Computed values

compound	symmetry	system	functional	result	measured
Ba2ZnSb2	C2/c	Hg substituting for Zn, 1 in 6	DFT-PBEsol	calculated HOMO-LUMO energy gap ΔE_HL 0.180 eV	-
InAlBAs3	P3m1, trigonal	indium-site cadmium, 1 in 4	DFT-PBE	cell parameter a 3.887 Å; cell parameter along the c axis 10.03 Å; average distance from the impurity site to the 4 nearest atoms 2.582 Å; volumetric strain based on volume per atom -1.304 %	-
Ti2V2CN	C2/m, monoclinic	(100)-oriented surface, 6.8 Å film	DFT-r2SCAN	magnetic moment 0.2 Bohr magnetons per atom	-
VPdNi	Imm2, orthorhombic	(110)-oriented surface, 8.6 Å film	DFT-PBEsol	calculated band gap 0.0 eV	-
Nb2P2SeS	Imm2, orthorhombic	-	PET-MAD-S 1.6 (machine-learned potential)	mixing energy relative to NbPSe and NbPS in the Immm structure 15.79 meV/atom	-
Nb2Mo4IrPt	Pm	neutral Mo-on-Nb antisite (site 2 of 2), 32-atom cell	DFT (LDA)	electronic DOS in a window of about ±0.4 eV centered on the Fermi energy 1.019 states/eV per atom	-
α-SnSe	Pnma, orthorhombic	two-dimensional crystal, 1 layer	DFT (LDA)	IP 4.6 eV	SnSe (orthorhombic (GeS-type, Pnma)): ionisation energy = 4.92 eV ((100) face, XPS secondary cut-off)
α-Ti	P63/mmc	-	DFT-PBE	volume per atom 17 Å³ per atom	volume = 17.64 Å³/atom (diffraction)